compound	symmetry	case	measured	theory	remark	result
Bi4S3	R-3m	-	-	rVV10	-	volume 29.5 Å³/atom
beta-platinic oxide	-	under uniaxial strain of -1.5% in the [001] direction	-	PET-OMAD-S+D3(BJ) (machine-learned potential)	-	lowest optical phonon at the zone centre (negative if imaginary) 180.3 cm⁻¹
HfO2	P42/nmc	+2% uniaxial strain along [110], other dimensions held	unstrained HfO2 (monoclinic, P21/c): smallest direct gap = 5.61 eV (powder, 300 K, diffuse reflectance)	r2SCAN meta-GGA	-	calculated smallest direct gap 5.197 eV
Sr2MgB2S6	C2/m	-	-	HSE06 hybrid DFT	-	calculated band gap 2.59 eV
WAlO4	C2/m	-1% biaxial strain in the (010) plane	-	r2SCAN meta-GGA	without LO-TO splitting	highest zone-center phonon frequency 918 cm-1
MoFe2Al	Fm-3m	-	-	DFT (PBEsol)	not the ground state	volume 12.1 Å³/atom
BaCa2Mg6Sb6	P-31m	-	-	r2SCAN meta-GGA	-	formation energy -0.89 eV/atom
ordered In0.5Al0.5Bi	Pmmn	-	-	DFT (PBEsol)	-	density of states within about 0.2 eV of the Fermi level 0.412 states/eV per atom